## marcasite-type osmium diantimonide
PBE+D3 results
volume per atom: 21.4 Å^3/atom
lab value: volume = 20.95 Å³/atom (diffraction)

## orthorhombic lanthanum rhodium oxide
DFT-PBE results
volume per atom: 12.8 Å^3/atom
lab value: volume = 12.43 Å³/atom (294 K, diffraction)

## Ca2Ge (Pnma)
revPBE+D3 results
volume per atom: 26.4 Å^3/atom
lab value: Ca2Ge (P63mc): volume = 31.39 Å³/atom (diffraction)

## lead tetraborate (Pmn2₁)
PBE0 results
volume per atom: 8.6 Å^3/atom
lab value: volume = 8.58 Å³/atom (293 K, diffraction)

## lithium metagermanate (Cmc2₁)
rVV10 results
volume per atom: 10.9 Å^3/atom
lab value: volume = 10.66 Å³/atom (diffraction)

## Y-123 (yttrium barium cuprate)
revPBE results
volume per atom: 14.0 Å^3/atom
lab value: volume = 13.25 Å³/atom (diffraction)

## B31 nickel monosilicide
PBE+D3 results
volume per atom: 11.8 Å^3/atom
lab value: volume = 12.10 Å³/atom (diffraction)

## AuCl3 (P21/c)
PET-OMat (a learned potential that was trained on PBE), at its own relaxed structure and not DFT's results
volume per atom: 33.9 Å^3/atom
lab value: volume = 26.81 Å³/atom (diffraction)

## iron monoaluminide (Pm3̄m)
r2SCAN+D4 results
volume per atom: 12.4 Å^3/atom
lab value: volume = 12.32 Å³/atom (diffraction)

## diantimony pentoxide (C2/c)
AM05 results
volume per atom: 11.7 Å^3/atom
lab value: volume = 11.37 Å³/atom (diffraction)

## cobalt thiophosphate (C2/m)
optB88-vdW results
volume per atom: 17.9 Å^3/atom

## antifluorite Rb2S (Fm-3m)
BEEF-vdW results
volume per atom: 41.1 Å^3/atom
lab value: volume = 37.31 Å³/atom (diffraction)

## demicheleite-(Cl) (bismuth thiochloride)
LAK results
volume per atom: 28.0 Å^3/atom
lab value: volume = 25.33 Å³/atom (diffraction)

## tetradymite-type Sb2Te2Se (R-3m)
DFT-r2SCAN results
volume per atom: 32.3 Å^3/atom
lab value: volume = 30.32 Å³/atom (302 K, diffraction)

## BaNaO₉P₃ (P2₁2₁2₁)
HSE06+D3 results
volume per atom: 13.7 Å^3/atom
lab value: volume = 14.02 Å³/atom (diffraction)

## rock-salt calcium monoselenide (Fm3̄m)
PBEsol, at 300 K with vibrations, on the crystal relaxed again in that results
volume per atom: 25.6 Å^3/atom